Calculated properties

GaB2N2P (I-4m2), pressure: 3 GPa by TM -> volume per atom 9.4 Å3/atom
WC-type ZrSe by GFN1-xTB (tight binding) -> volume per atom 22.1 Å3/atom
rock-salt AgCl, uniaxially strained by -1.6% along [111] by PET-OMAD-S (machine-learned potential) -> volume per atom 20.2 Å3/atom [experimental value: unstrained AgCl (Fm-3m): volume = 21.33 Å³/atom (diffraction)]
Sr2SSe (P4/mmm), -2.25% biaxial strain parallel to (110) by DFT (r2SCAN) -> volume per atom 28.2 Å3/atom